Calculated properties

| formula | space group | functional | volume per atom [Å3/atom] | experiment |
|---|---|---|---|---|
| zinc-blende GaN | F-43m | DFT-r2SCAN | 11.4 | GaN (P63mc): volume 11.52 Å³/atom (diffraction) |